DFT results

Task: estimate the r²SCAN result for lithium calcium borate in #188.
Answer: average volume per atom 11.4 Å^3/atom
Experimentally, LiCaBO3 (Pbca) has a volume of 10.30 Å³/atom (diffraction).

Q: What does r²SCAN give for vanadium pentoxide in #35?
A: The average volume per atom is 12.5 Å^3/atom.
In experiments on V2O5 (Pmmn), the volume is 12.91 Å³/atom (diffraction).

Task: estimate the HSE06+D3 result for Hg3Te2I2 in I213.
Answer: average volume per atom 34.4 Å^3/atom
Experiment gives Hg3Te2I2 (C2/c) a volume of 34.77 Å³/atom (diffraction).

Task: estimate the r²SCAN result for palladium tetrafluoride in #64.
Answer: average volume per atom 12.3 Å^3/atom
Measurements on PdF4 (Fdd2) find a volume of 12.57 Å³/atom (diffraction).

Q: What does PBE give for NaCuTe (sodium copper telluride) in #216?
A: The average volume per atom is 22.4 Å^3/atom.
Experiment gives NaCuTe (P4/nmm) a volume of 22.73 Å³/atom (diffraction).

Q: What does r²SCAN give for K2Cu3O4 (potassium copper oxide) in #12?
A: The average volume per atom is 16.0 Å^3/atom.

Task: estimate the r2SCAN+U result for potassium hexafluoronickelate(III) in #12.
Answer: average volume per atom 16.6 Å^3/atom

Task: estimate the PBE result for TmCuAs2 (thulium copper arsenide) in #129.
Answer: average volume per atom 18.4 Å^3/atom
As measured, TmCuAs2 (P4/nmm) has a volume of 18.15 Å³/atom (295 K, diffraction).

Q: What does r²SCAN give for Rb3Ag2F11 in I4/mmm?
A: The average volume per atom is 18.2 Å^3/atom.

Q: What does r²SCAN give for HfTi2Nb4P (hafnium titanium niobium phosphide) in #63?
A: The average volume per atom is 17.4 Å^3/atom.

Task: estimate the r2SCAN+rVV10 result for ClRhS in #164.
Answer: average volume per atom 18.6 Å^3/atom

Task: estimate the PBE result for GeHg2O4 in #70.
Answer: average volume per atom 16.4 Å^3/atom
In experiments on it, the volume is 14.35 Å³/atom (diffraction).

Q: What does PBE give for ThCr2Si2-type CeIr2Si2?
A: The average volume per atom is 17.0 Å^3/atom.
As measured, CeIr2Si2 (I4/mmm) has a volume of 17.00 Å³/atom (diffraction).

Task: estimate the r2SCAN+U+rVV10 result for TlMnF4 (thallium manganese fluoride) in #15.
Answer: average volume per atom 14.6 Å^3/atom

Q: What does r²SCAN give for intermetallic LaNiSn2 in #63?
A: The average volume per atom is 23.6 Å^3/atom.

Q: What does r²SCAN give for intermetallic ThZrCo4 in #160?
A: The average volume per atom is 15.1 Å^3/atom.

Q: What does r²SCAN give for SrAlSi in P-6m2?
A: The average volume per atom is 24.9 Å^3/atom.

Task: estimate the r²SCAN result for Ba2InOsO6 (barium indium osmium oxide) in #225.
Answer: average volume per atom 14.0 Å^3/atom

Q: What does r²SCAN give for AgFe3Se5 (silver iron selenide) in #1?
A: The average volume per atom is 24.1 Å^3/atom.

Q: What does r²SCAN give for lithium metaarsenite in #14?
A: The average volume per atom is 13.3 Å^3/atom.

Q: What does r2SCAN+rVV10 give for MgPbSiTe4 in #82?
A: The average volume per atom is 32.3 Å^3/atom.

Q: What does r²SCAN give for yavapaiite-type GeO8P2Sr in #12?
A: The average volume per atom is 12.2 Å^3/atom.
In experiments on GeO8P2Sr (C2/c), the volume is 12.17 Å³/atom (293 K, diffraction).

Task: estimate the r²SCAN result for Cs2KSb (cesium potassium antimonide) in #216.
Answer: average volume per atom 44.9 Å^3/atom

Task: estimate the r²SCAN result for LuPtGe (lutetium platinum germanide) in #189.
Answer: average volume per atom 18.1 Å^3/atom

Q: What does r²SCAN give for LiMn4Al8 in I4/mmm?
A: The average volume per atom is 15.4 Å^3/atom.

Task: estimate the r2SCAN+U result for dichromium pentoxide in #1.
Answer: average volume per atom 16.5 Å^3/atom

Q: What does r²SCAN give for K3Fe4S6 in C2/m?
A: The average volume per atom is 22.5 Å^3/atom.

Q: What does r2SCAN+D4 give for GaRhI6 (gallium rhodium iodide) in #43?
A: The average volume per atom is 34.4 Å^3/atom.

Q: What does r2SCAN+rVV10 give for K3NO4 in #160?
A: The average volume per atom is 17.1 Å^3/atom.
Experiment gives K3NO4 (Pnma) a volume of 15.38 Å³/atom (diffraction).

Q: What does r²SCAN give for Ba2La2Th2O9 (barium lanthanum thorium oxide) in #12?
A: The average volume per atom is 17.5 Å^3/atom.

Task: estimate the r2SCAN+U result for F3Fe2Li2O8S2 in #146.
Answer: average volume per atom 11.7 Å^3/atom

Q: What does r²SCAN give for intermetallic WRe2Rh2 in #166 (NSP calculation)?
A: The average volume per atom is 14.5 Å^3/atom.